Computed values

Task: estimate the PBEsol result for the (11-20) surface of MoOs (space group P-6m2) (9.6 Å film).
Answer: work function 4.45 eV

Task: estimate the PBEsol result for a (11-20)-oriented NiAs-type chromium monoantimonide surface (5.9 Å slab).
Answer: work function 4.47 eV

Q: What does PBE+D3(BJ) give for a (10-10)-oriented trigonal Al2InN3 surface (space group P-3m1, No. 164) (5.2 Å slab)?
A: The work function is 3.83 eV.

Task: estimate the PBE result for a (010)-oriented orthorhombic CaZrSi2 surface (space group Amm2, No. 38) (4.1 Å slab).
Answer: work function 3.55 eV

Task: estimate the PBEsol result for the (100) surface of monoclinic molybdenum diarsenide (MoAs2) (space group C2/m, No. 12) (3.9 Å slab).
Answer: work function 4.52 eV

Task: estimate the PW91 result for a (001) film of AlAs (about 8 Å thick).
Answer: work function 4.80 eV

Task: estimate the LDA result for a (001)-oriented CrB-type nickel monoboride surface (5.9 Å slab).
Answer: work function 5.38 eV

Q: What does PBE+D3(BJ) give for a sheet of RuOCl2 (space group Immm) (2 layers)?
A: The work function is 5.69 eV.

Q: What does PBE give for a (11-20)-oriented γ-molybdenum monocarbide surface (space group P-6m2, No. 187) (5.8 Å slab)?
A: The work function is 4.26 eV.
When MoC (phase not stated) is measured, the work function is 3.8 eV.

Task: estimate the PBEsol result for the (010) surface of NbW2MoSi8 (space group Cmmm) (11.9 Å film).
Answer: work function 4.47 eV

Task: estimate the PBEsol result for a (001)-oriented face-centered cubic metallic lithium surface (17.2 Å slab).
Answer: work function 3.17 eV
Measurements on Li (Im-3m) find a work function of 2.93 eV (polycrystal, field emission).

Q: What does r2SCAN+rVV10 give for a sheet of 2H-TaS2 (space group P63/mmc) (2 layers)?
A: The work function is 6.11 eV.
In the lab, TaS2 (P63/mmc) shows a work function of 5.6 eV.

Task: estimate the r2SCAN result for a (100)-oriented tetragonal SrCu2Sb2 surface (space group P4/nmm, No. 129) (6.8 Å slab).
Answer: work function 4.14 eV

Q: What does PBEsol give for a (001)-oriented eta-AuSn4 surface (space group Ccce, No. 68) (6.4 Å slab)?
A: The work function is 4.12 eV.

Q: What does LDA give for a (11-20)-oriented hexagonal ZrNbN2 surface (space group P-6m2, No. 187) (9.2 Å slab)?
A: The work function is 4.03 eV.

Q: What does rev-vdW-DF2 give for a sheet of hexagonal NbSSe (space group P63mc, No. 186) (thickness 1 layer) (remark: doubtful)?
A: The work function is 6.12 eV.

Q: What does LDA give for a (11-20)-oriented rhombohedral GaBNSb surface (space group R3m, No. 160) (5.2 Å slab)?
A: The work function is 4.77 eV.

Task: estimate the PBE result for a (11-20)-oriented hexagonal ordered FeSe0.5Te0.5 surface (space group P-6m2, No. 187) (6.0 Å slab).
Answer: work function 4.99 eV

Q: What does PBE give for a (11-20)-oriented anti-CdI2-type dititanium monoxide surface (space group P-3m1, No. 164) (8.9 Å slab)?
A: The work function is 3.18 eV.

Q: What does r2SCAN give for a (001)-oriented orthorhombic CoFe surface (space group Imma, No. 74) (15.9 Å slab)?
A: The work function is 4.91 eV.

Task: estimate the MS2 result for a (001)-oriented monoclinic Hg2As3I surface (space group C2/c, No. 15) (16.6 Å slab).
Answer: work function 4.42 eV

Task: estimate the PBE result for a sheet of NbTeSe (remark: doubtful).
Answer: work function 4.93 eV

Task: estimate the PBEsol result for a neutral vacancy on the tellurium sublattice (V_Te) in a sheet of HfTaS2Te2 (36 atoms per supercell).
Answer: work function 4.68 eV

Task: estimate the LDA result for the (10-10) surface of Mg5Au (space group R32) (7.7 Å film).
Answer: work function 3.25 eV

Task: estimate the LDA result for the (10-11) surface of TiCo6Ge6 (space group P6/mmm) (7.6 Å film).
Answer: work function 4.83 eV

Task: estimate the optB86b-vdW result for the (10-10) surface of alpha-Ta2C (space group P-3m1) (8.0 Å film).
Answer: work function 3.99 eV

Q: What does vdW-DF2 give for a (001)-oriented B1 hafnium monocarbide surface (4.6 Å slab) (remark: doubtful)?
A: The work function is 3.00 eV.
Measurements on HfC (Fm-3m) find a work function of 4.63 eV.

Task: estimate the PBEsol result for a (110) film of scandium monoselenide (ScSe) (thickness t ≈ 12 Å).
Answer: work function 2.98 eV

Q: What does r2SCAN give for Bi substituting for Te (next to 2 Pt and 1 Zr) in a sheet of ZrPtSe2Te2 (25% Bi) (remark: doubtful)?
A: The work function is 5.15 eV.

Task: estimate the PBEsol result for a (11-20)-oriented rhombohedral InBNAs surface (space group R3m, No. 160) (5.2 Å slab).
Answer: work function 4.77 eV

Q: What does PBEsol give for a (110)-oriented tetragonal TaRe2 surface (space group I4/mmm, No. 139) (4.5 Å slab)?
A: The work function is 4.64 eV.

Q: What does rev-vdW-DF2 give for the (110) surface of MgAg2Al (space group Fm-3m) (9.2 Å film)?
A: The work function is 4.53 eV.